Calculated properties

Crystal  Space group  Case  Theory  Remark  Result  expt.
Tl2LiAgThO4  Cm  -  mTASK  -  calculated band gap 3.72 eV  -
AgIn2AsSe2  I-4m2  -  optB88-vdW  -  energy of formation -0.33 eV/atom  -
CdPbSSe  P-6m2  -  r2SCAN+rVV10  without LO-TO splitting  top optical phonon 243 cm-1  -
wurtz-kesterite Ag2ZnSiS4  -  -  DD-r2SCANH+SOC  -  calculated smallest direct gap 3.527 eV  optical gap 3.28 eV (at an unstated temperature, by diffuse reflectance spectroscopy)
zinc metaborate (ZnB2O4)  C2/c  -  PET-OMat-S (machine-learned potential)  -  bulk modulus 85 GPa  -
TiCu4ZnAl2  P4/mmm  -  PBEsol  -  volume 13.0 Å³/atom  -
delafossite ScCuO2  R-3m  -  PET-OMAD-S (machine-learned potential)  -  lowest optical phonon at the zone centre (negative if imaginary) 116.7 cm⁻¹  -
hafnium triselenide (HfSe3)  P21/m  -  r2SCAN+rVV10  -  volume 23.6 Å³/atom  -
YGa4AlN6  P3m1  -  r²SCAN  -  energy of formation -0.87 eV/atom  -
K2CdSiO4  I-4  -  LDA  -  volume 15.0 Å³/atom  -
SiGe  Fmmm  -  r²SCAN  -  longest distance from Ge to its first shell of neighbours 2.427 Å  -
CsScGeBr6  P312  external pressure of 1 GPa  HSE06+BSE  -  binding energy of the lowest direct exciton 1.129 eV; energy of the lowest bright exciton 2.664 eV; refractive index at 589 nm with excitons 2.277  -